1. ilmenite-type ZnMnO3: r²SCAN net magnetic moment μ 0.60 μB/atom
2. GdAgO (P4/nmm): r²SCAN net magnetic moment μ 2.33 μB/atom
3. Co3PdNi8 (C2/m): GGA-PBEsol net magnetic moment μ 0.87 μB/atom
4. CoZrF6 (R-3): r²SCAN net magnetic moment μ 0.38 μB/atom
5. VWCo2Sb2 (P-4m2): optB86b-vdW net magnetic moment μ 0.49 μB/atom
6. MnAl2 (P4/mmm), keeping the MnGa2 lattice: r²SCAN+SOC net magnetic moment μ 0.62 μB/atom
7. Na2MnSnCl6 (R3): GGA-PBEsol net magnetic moment μ 0.50 μB/atom
8. ScMnPt2 (I4/mmm): AM05 net magnetic moment μ 1.08 μB/atom
9. ZrVI6 (P-31m), P = 8 GPa: mBJ (remark: not the ground state) net magnetic moment μ 0.31 μB/atom
10. Li3CrMo2O6 (C2/m): OFR2 (remark: not the ground state) net magnetic moment μ 0.10 μB/atom
11. NiCo (Fddd): r²SCAN net magnetic moment μ 1.27 μB/atom; vs lab value: Co0.5Ni0.5 (alloy, fcc, Fm-3m): saturation moment per atom = 1.173 μB (298 K)
12. TiV2Co6Sn3 (Immm): GGA-PBEsol net magnetic moment μ 0.65 μB/atom
13. Ba2V3O9 (P21), uniaxial [001] strain of +2.25%: HSEsol net magnetic moment μ 0.07 μB/atom
14. SrFeF6 (R-3): r²SCAN (remark: doubtful: two programs disagree under PBEsol) net magnetic moment μ 0.50 μB/atom
15. Mg2MnHgTe4 (P3m1): HSE (remark: not the ground state) net magnetic moment μ 0.62 μB/atom
16. tetragonal Fe2B: v2-sregTM net magnetic moment μ 1.39 μB/atom; vs lab value: net moment = 1.27 μB/atom (at a low temperature, by magnetometry, on a single crystal)